Within PBE+D3(BJ), a neutral vacant selenium site (next to 3 W) in NbWSe2S2 in P3m1, #156 (24-atom supercell) is found to have an average outward relaxation of the first-neighbor shell around the defect of -0.056 Å and a maximum host-atom displacement of 0.069 Å.

Within PBEsol+D3(BJ), the (11-20) surface of GaAlAsSb in R3m (6.3 Å film) (remark: doubtful) is found to have a WF of 4.93 eV.

A substitutional niobium impurity at the tantalum site (next to 3 S and 3 Se) in TaWS2Se2 in P3m1, #156 (1 in every 6 substituted) was studied in PBE+D3(BJ), where its DOS within ~0.4 eV of E_F equals 0.351 states/eV per atom.

PdAu2 in I4/mmm, #139 was studied in DFT (r2SCAN), where its calculated E_g equals 0.00 eV.

TiW4 in Fmmm was studied in DFT-PBE, where its DOS within ~0.2 eV of E_F equals 0.680 states/eV per atom.

A (110)-oriented surface of LiSi2N3 in Cmc21, #36 (film 13.8 angstroms in thickness) was studied in DFT (r2SCAN), where its surface energy per unit area equals 1.88 J/m^2.

A (001)-oriented surface of zirconium monosulfide in P4/nmm, #129 (film 16.1 angstroms in thickness) was studied in DFT-PBEsol, where its DOS within ~0.2 eV of E_F equals 0.563 states/eV per atom.

Within DFT-PBEsol, CoPtSi2 in P21, #4 is found to have a cell volume per atom of 12.4 Å³ per atom.

Within hybrid DFT (HSE06), a substitutional antimony impurity at the sulfur site (next to 3 In) in rhombohedral zinc thioindate (x_Sb = 6.25%) (remark: doubtful: a missing or small moment may come from starting with too little spin, or none) is found to have a calculated largest energy gap near the Fermi level of 1.335 eV, a calculated ε(lowest unoccupied) − ε(highest occupied) of 0.000 eV, a M_tot per cell of 0.000 μB and a highest spin moment of any atom of 0.000 μB. In the lab, undoped ZnIn2S4 (R3m) shows a band gap of 2.99 eV (single crystal, 91 K, optical absorption).

A (001)-oriented surface of rocksalt silver monochloride in Fm-3m, #225 (film 13.6 angstroms in thickness) was studied in DFT (r2SCAN), where its CBM depth below vacuum equals 4.14 eV. When AgCl (Fm-3m) is measured, the electron affinity is 3 eV.

La8SnPb5 in I-4 was studied in MACE-MPA-0 (machine-learned potential), where its shear modulus (VRH average) equals 22.04 GPa, its E_Hill equals 54.40 GPa, its highest zone-center phonon frequency of the computed cell equals 103.4 cm⁻¹, its energy of mixing ΔE_mix (reference states: La4Pb3 and La4Sn3, both in space group I-43d) equals 0.171 meV/atom, its ν (Hill average) equals 0.234 and its polycrystalline longitudinal elastic wave velocity v_l equals 2.853 km s⁻¹.

Within PBE+D3(BJ), a (010)-oriented surface of ordered Sn0.5Ge0.5O2 in Cmmm, #65 (film 6.6 angstroms in thickness) is found to have an IP of 7.67 eV.

SnPbSi4C2Ge4 in Cm, #8 was studied in DFT-PBEsol, where its cell volume per atom equals 19.4 Å³ per atom.

A (11-20) film of tungsten mononitride (~7 Å thick, outermost W replaced by Mo) was studied in DFT-PBE, where its WF equals 4.22 eV.

A (010)-oriented surface of ordered Ga0.75Al0.25As in Cm, #8 (film 10.2 angstroms in thickness) was studied in DFT-PBE, where its CBM depth below vacuum equals 3.91 eV.

A (11-20)-oriented surface of ordered InP0.5Sb0.5 in R-3m, #166 (film 6.0 angstroms in thickness) was studied in DFT-PBE, where its WF equals 4.10 eV.

Within revPBE+D3(BJ), a sheet of Ga3TeSe2 is found to have an IP of 5.43 eV.

A sheet of NiClBr in R3m (2 layers) was studied in PBE+D2 (remark: doubtful), where its IP equals 5.41 eV.

Within DFT-PBE, Ni3Al4 in C2/m, #12 (remark: doubtful: it includes the strain energy of another functional's geometry) is found to have a formation energy per atom of -0.40 eV per atom.

Within PBE+U, a substitutional chlorine impurity at the sulfur site (next to 3 Ti) in Na2CuTiS4 in P-6m2, #187 (x_Cl = 6.25%) is found to have a DOS within ~0.4 eV of E_F of 0.496 states/eV per atom.

The (100) surface of NbPSe in Immm (8.6 Å film) was studied in DFT-PBEsol, where its calculated E_g equals 0.00 eV.

Within DFT-PBEsol, Mo substituting for Ta in Ta2VC3 in C2/m (1 in 10) is found to have a DOS within ~0.4 eV of E_F of 0.432 states/eV per atom.

A (10-10)-oriented surface of zinc telluride in P6422, #181 (film 9.9 angstroms in thickness) was studied in DFT-PBEsol, where its IP equals 4.83 eV. Experiment gives ZnTe (phase not stated) an ionisation energy of 5.76 eV (photothreshold).

Within DFT-PBEsol, a substitutional silicon impurity at the nitrogen site (next to 1 Ga, 2 Mg and 1 Sn) in MgScGaSnN4 in Pm, #6 (+3.6% biaxial strain in the (100) plane (indexed on the ordered cell), 1 in 16) is found to have a substitution energy of 4.07 eV.

Within PBE+D3(BJ), a sheet of α-tin(II) oxide in P4/nmm, #129 (4 layers thick) is found to have an IP of 4.20 eV. Experimentally, SnO (P4/nmm) has an ionisation energy of 4.65 eV (film, p-type, measured in air, photoelectron spectroscopy in air).

Within DFT (r2SCAN), a (10-10)-oriented surface of Hf2CN in P-3m1, #164 (film 11.0 angstroms in thickness) is found to have a DOS within ~0.2 eV of E_F of 0.455 states/eV per atom.

Within DFT-PBEsol, a substitutional aluminum impurity at the germanium site in PdNiGeSi in Pmn21, #31 (1 in every 8 substituted) is found to have a lattice parameter a of 3.414 Å, a unit cell dimension b of 5.475 Å, a c-axis lattice parameter of 5.934 Å, a ⟨d⟩ from the doped site to its 8 NNs of 2.571 Å and a relative change in mean atomic volume of -0.213 %.

Within DFT-PBE, a neutral N vacancy (next to 3 Ti and 3 Zr) in HfZrTiN3 in P3m1 (24-atom cell) is found to have a DOS within ~0.4 eV of E_F of 0.384 states/eV per atom.

A neutral vacant fluorine site in CdPtF6 in R-3, #148 (32-atom supercell, elemental reference states) was studied in DFT (r2SCAN), where its energy of formation equals 3.53 eV.

Within r2SCAN+rVV10, a (001)-oriented surface of LaMnSi2 in Cmcm, #63 (film 6.0 angstroms in thickness) (remark: doubtful: it includes the strain energy of another functional's geometry) is found to have a surface energy per unit area of 1.46 J/m^2.

Within vdW-DF-cx, PtPdSi2 in Pmc21, #26 is found to have a DOS within ~0.2 eV of E_F of 0.273 states/eV per atom.

A substitutional copper impurity at the palladium site in pyrite palladium diselenide (1 in every 8 substituted) was studied in PET-OMat-S (machine-learned potential), where its substitution energy equals 0.53 eV.